SevenNet-0+D3(BJ) (machine-learned potential) run on HfSiO4 (I41/amd) finished: formation energy = -3.30 eV/atom [experimental value: formation enthalpy = -2050 kJ/mol, or -3.542 eV/atom (powder, 298 K, drop solution calorimetry)]
DFT (PBEsol) run on IrTiO4 (010) surface (Cmmm, orthorhombic), 12.9 Å thick finished: surface energy per unit area = 0.97 J/m^2
DFT (PBEsol) run on SnSi4 (Cm) finished: lattice parameter a = 6.920 Å, unit cell dimension b = 3.998 Å, unit-cell parameter c = 16.52 Å
DFT (LDA) run on AlBNP (Cm), (010) surface, 7.7 Å film (remark: doubtful: it includes the strain energy of another functional's geometry) finished: surface energy per unit area = 1.01 J/m^2
DFT (PBEsol) run on MnS (001) surface (Fm-3m, cubic), 12.4 Å thick (remark: not the ground state; doubtful: the reference from which the result counts may be unsound) finished: surface energy per unit area = 0.46 J/m^2
HSE06@PBE run on LuInO3 (R-3), (10-11) surface, 9.2 Å film finished: calculated minimum vertical band gap = 3.400 eV
DFT (PBEsol) run on Nb2TaC3 (001) surface (I4/mmm, tetragonal), 6.7 Å thick finished: work function φ = 3.49 eV
DFT (PBEsol) run on GaB3Sb4 (P-43m) finished: formation energy = 0.38 eV/atom
DFT (LDA) run on CuBS2 (I-42d), (110) surface, 3.6 Å film finished: ionization potential = 6.00 eV
DFT (r2SCAN) run on AlSc5N6 (C2/m, monoclinic) finished: V/N = 10.9 Å^3/atom
DFT (PBE) run on Si2CGe (11-20) surface (P3m1, trigonal), 6.9 Å thick finished: calculated minimum vertical band gap = 0.150 eV
HSE06+D3(BJ) run on Al2In3As4Sb (010) surface (Cm, monoclinic), 6.4 Å thick finished: calculated Eg = 0.87 eV
PBE+D3(BJ) run on LiOH (P4/nmm), sheet, 4 layers finished: ionization potential = 4.93 eV
DFT (r2SCAN) run on Al2PAs (R3m), (11-20) surface, 5.9 Å film (remark: doubtful: it includes the strain energy of another functional's geometry) finished: surface energy per unit area = 1.00 J/m^2
DFT (r2SCAN) run on Os3LuB2 (P6/mmm, hexagonal), P(B), 1 in every 12 substituted finished: lattice parameter a = 5.525 Å, unit-cell parameter c = 3.040 Å, average nearest-neighbor distance at the 6-coordinate dopant site = 2.301 Å, volume change per atom = 1.739 %
DFT (r2SCAN) run on ScCu2 (I4/mmm), Ag substituting for Cu, 1 in 18 finished: mean density of states in a window of roughly ±0.4 eV centred on EF = 0.366 states/eV per atom